Simulation summary

[PBE] magnesium fluoride MgF2, (100)-oriented film, about 9 Å thick, with Cl for the outermost F: ionization potential = 7.2 eV
[HSE06@PBE] monoclinic ordered In0.5Ga0.25Al0.25N (Cm), (010)-oriented surface, 5.0 Å film: ionization potential = 6.1 eV
[PBE0@PBE] rutile SnO2 (P42/mnm), (100) surface, 11.9 Å film: ionization potential = 9.7 eV; vs expt.: SnO2 (P42/mnm): ionisation energy = 7.9 eV (valence band maximum relative to vacuum)
[r2SCAN+rVV10] orthorhombic aluminum niobium oxide AlNbO4 (Pbcn), (010)-oriented surface, 16.9 Å film: ionization potential = 7.1 eV
[LDA] monoclinic Mo3S4Se2 (Cm), nanosheet, 2 layers (remark: doubtful): ionization potential = 5.0 eV
[revPBE] monoclinic NbSeSBr2 (C2/m), nanosheet, 1 layer: ionization potential = 5.4 eV
[r²SCAN] orthorhombic Cs3HF2 (Immm), (001)-oriented surface, 19.2 Å film: ionization potential = 3.0 eV
[PBE] Cd2SeTe (P3m1), (11-20) surface, 8.9 Å film: ionization potential = 5.5 eV
[PBE+D3(BJ)] rhombohedral ordered InP0.5As0.5 (R3m), (11-20)-oriented surface, 8.6 Å film: ionization potential = 5.1 eV
[PBE] rhombohedral ordered In0.4Ga0.6As (R3m), (11-20)-oriented surface, 6.3 Å film: ionization potential = 5.0 eV
[HSE06+D3(BJ)] β-PbO, nanosheet, 2 layers: ionization potential = 5.4 eV
[r²SCAN] rhombohedral Sb2S3 (R-3m), nanosheet, 1 layer: ionization potential = 6.0 eV
[PBE] monoclinic Al6P3As2Sb (C2), (100)-oriented surface, 6.0 Å film: ionization potential = 5.2 eV
[revPBE+D3(BJ)] monoclinic SnGeSi (Cm), (010)-oriented surface, 8.3 Å film, hydrogen-capped: ionization potential = 4.6 eV
[RPBE+D3] CaSrF4 (R-3m), (11-20) surface, 7.9 Å film: ionization potential = 6.5 eV
[PBE] monoclinic ZrO2, (001)-oriented surface, 5.3 Å film (remark: doubtful: a label or description may not fit the structure that was computed): ionization potential = 7.0 eV
[PBEsol] LiBiSeTe (Pmn21), (100) surface, 6.7 Å film: ionization potential = 4.9 eV
[HSEsol] Ge (I4/mmm), (101) surface, 10.3 Å film, hydrogen-capped: ionization potential = 4.8 eV
[r2SCAN+D3(BJ)] zinc-blende AlP (F-43m), (110) surface, 3.9 Å film: ionization potential = 6.3 eV
[PBE] CdZn3S2Se2 (P3m1), (11-20) surface, 10.0 Å film: ionization potential = 5.7 eV
[LDA] Bi3SbS2Te4 (Cm), (010) surface, 4.2 Å film: ionization potential = 4.9 eV
[r²SCAN] trigonal Al2NP (P3m1), (11-20)-oriented surface, 5.2 Å film: ionization potential = 5.6 eV
[WC] GaAl2P3 (P3m1), (11-20) surface, 5.8 Å film: ionization potential = 5.6 eV
[PBE] zinc-blende ZnS, (110)-oriented surface, 3.9 Å film: ionization potential = 6.1 eV; vs expt.: ionisation energy = 7.5 eV ((110) face, photoemission)